First-principles data

compound	space group	system	expt.	functional	remark	mean atomic volume [Å3/atom]
ordered Zr$_{0.5}$Ti$_{0.5}$Se$_{2}$	Pmmn	-	Zr0.5Ti0.5Se2 (P2/m): volume = 23.13 Å³/atom (diffraction)	SevenNet-0 (machine-learned potential)	doubtful: it relaxed to a cell whose proportions differ from the given one's by over 8%	29.4
CoFe$_{2}$O$_{4}$	Fd$\bar{3}$m	under biaxial strain of -3% in the (001) plane	-	rigid-ion Morse (force field)	-	10.0
VCrB$_{7}$C	Pm	-	-	AM05	-	7.2
MgCdNiF$_{6}$	P$\bar{3}$1c	-	-	PBE+U	-	12.8
W2Nb2STe7	Cm	-	-	rev-vdW-DF2	-	25.2
Ta$_{2}$Si	Fm$\bar{3}$m	-	-	LDA	-	17.5
beta-CsCl	-	-	volume = 43.24 Å³/atom (diffraction)	GGA-PBE	-	44.3
Ba$_{2}$BiTaO$_{6}$	Pmm2	-	-	revPBE	-	18.9
ordered In$_{0.75}$Ga$_{0.25}$P$_{0.25}$Sb$_{0.5}$As$_{0.25}$	Pmm2	under uniaxial strain of -2% in the [001] direction	-	GGA-PBEsol	-	28.9
CrMo$_{3}$N$_{4}$	P6$_{3}$mc	pressure: 5 GPa	-	GGA-PBEsol	-	9.3
Na2TaNbO6	R3	+1% biaxial strain in the (0001) plane	-	MACE-MPA-0 (machine-learned potential)	-	12.6
ordered Mg$_{0.4}$Cd$_{0.4}$Hg$_{0.2}$Se	P3m1	-	-	PET-OMat-S (machine-learned potential)	-	28.9